1. trigonal ordered TiSnS3.5Se0.5 (P3m1, #156), uniaxial strain ε = +2.4% along [1-100]: PBE+D3(BJ) V/N 21.2 Å^3/atom
2. trigonal ordered HfS0.5Se0.75Te0.75 (P3m1, #156), uniaxial strain ε = -2% along [1-100]: PBE+D3(BJ) mean transverse normal strain 0.380 %
3. perovskite-type RbNbO3 (Amm2), -3% biaxial strain in the (001) plane: PBE V/N 14.0 Å^3/atom; vs expt.: unstrained RbNbO3 (Amm2): volume = 13.63 Å³/atom (300 K, diffraction)
4. orthorhombic Sr4BiSb (Cmcm, #63): PBEsol theoretical density 5.086 g/cc, average nearest-neighbor distance 3.367 Å, a-axis lattice constant 7.084 Å, lattice parameter b 17.76 Å, lattice constant c 7.071 Å